First-principles data

compound, space group, case, theory, remark, result, measured
LiMg2N4ScSr2, "P21/m, monoclinic", -, an estimate of Ce³⁺'s light (r2SCAN+U ΔSCF and a learned potential's force constants), -, "predicted Stokes shift ΔS of the Ce³⁺ activator 0.22 eV; est. emission FWHM per band (Ce³⁺ doublet, 300 K) 192 meV", -
In(SeH)Se, Pna21, -, r2SCANh, -, atomic volume 25.2 A^3/atom, -
AuBGe30IrNi26Pt4Sb, "Pm, monoclinic", -, r²SCAN, -, bulk modulus B_0 148 GPa, -
Rb2Cr4O13, P21/c, -, r²SCAN, -, atomic volume 16.9 A^3/atom, volume = 16.96 Å³/atom (diffraction)
Al3C3La2Zr4, "C2/m, monoclinic", -, r²SCAN, -, E_form -0.67 eV/atom, -
AsCuSr2Te, "P63/mmc, hexagonal", -, HSE, -, "theoretical smallest direct band-gap energy E_g,dir 1.31 eV; theoretical E_g^SOC 1.01 eV", -
La4O7Pd, "C2/m, monoclinic", -, HSE, -, "theoretical smallest direct band-gap energy E_g,dir 2.57 eV; density ρ 6.96 g/cc; energy relative to the most stable decomposition products 12 meV per atom", -
V5O6, C2/m, -, HSE, -, "theoretical smallest direct band-gap energy E_g,dir 1.37 eV; density ρ 5.27 g/cc; energy relative to the most stable decomposition products 6 meV per atom", -
N2ScY, "R-3m, rhombohedral", -, an optimally tuned hybrid with spin-orbit coupling, -, theoretical band gap 0.75 eV, -
AsRhSe(100), "P213, cubic", -, r²SCAN, -, E_surf 1.09 J m⁻², -
Ba7BiCu2, "P3m1, trigonal", -, r2SCAN+rVV10, -, E_form -0.21 eV/atom, -
Bi2NaNb4Ta10W7, "P4/mmm, tetragonal", -, r²SCAN, -, G-modulus 44 GPa; Young's modulus (Y) 119 GPa, -
In3Rh6S4Sb, "P2/m, monoclinic", -, HSE, -, atomic volume 17.6 A^3/atom, -
CuO4ScZn2, "P-3m1, trigonal", -, "the study of doping limits (r2SCAN, against HSE06's band edges)", -, p-type doping limit above the VBM -0.02 eV; depth of the n-type pinning level below the bottom of the conduction band 1.17 eV, -
InKTe2, "I4/mcm, tetragonal", -, HSE, -, atomic volume 35.4 A^3/atom, volume = 33.53 Å³/atom (diffraction)
NaTi5O4, R3m, -, r2SCAN+rVV10, -, E_form -2.28 eV/atom, -
LiO6TaTe, "P42nm, tetragonal", -, r²SCAN, -, net magnetic moment μ 0.00 μB per atom, -
CdIn2S8Zr2, "C2221, orthorhombic", -, r2SCAN+rVV10, -, net magnetic moment μ 0.00 μB per atom, -
GeNb2O10Rb2Sr2, "P4/mmm, tetragonal", -, r²SCAN, -, net magnetic moment μ 0.00 μB per atom, -
Ba3O7Sn2, "I4/mmm, tetragonal", -, HSE, -, "theoretical smallest direct band-gap energy E_g,dir 3.95 eV; theoretical E_g^SOC 3.61 eV; density ρ 6.86 g/cc; energy relative to the most stable decomposition products -1 meV per atom", -
FePd13, C2/m, (101) surface, r²SCAN, -, work function φ 5.01 eV, -
beta-NaFeO2-type magnesium silicon nitride(110), -, -, LDA, -, E_surf 2.24 J m⁻², -
Hg7Mg8TcTe16, "R3m, rhombohedral", -, HSE, -, theoretical band gap 0.88 eV, -
Co3Ga5Ni4, "P-3m1, trigonal", -, r²SCAN, -, bulk modulus B_0 175 GPa, -
CsHf2OSb2, "P4/mmm, tetragonal", -, r²SCAN, the magnetic order is undecided, net magnetic moment μ 0.03 μB per atom, -
C7Nb2Ti6, "P4332, cubic", -, r²SCAN, -, atomic volume 11.2 A^3/atom, -
Mn3N4Ti, "I4/mmm, tetragonal", -, r²SCAN, -, net magnetic moment μ 0.00 μB per atom, -
AsCsO3, "Pbcm, orthorhombic", -, r2SCAN+rVV10, -, net magnetic moment μ 0.00 μB per atom, -
Ba2Fe2O8SrTi, "P4/mmm, tetragonal", -, r2SCAN+U, -, net magnetic moment μ 0.00 μB per atom, -
Sc3Co11B4, P6/mmm, (0001) surface, r²SCAN, -, "molecular NH3 adsorption energy (DFT, r2SCAN) -0.65 eV", -
Li4AgI5, Pna21, -, r2SCAN+rVV10, -, E_form -1.14 eV/atom, -
Ag20Bi3F32Ru, "I-42m, tetragonal", -, r²SCAN, -, E_form -1.50 eV/atom, -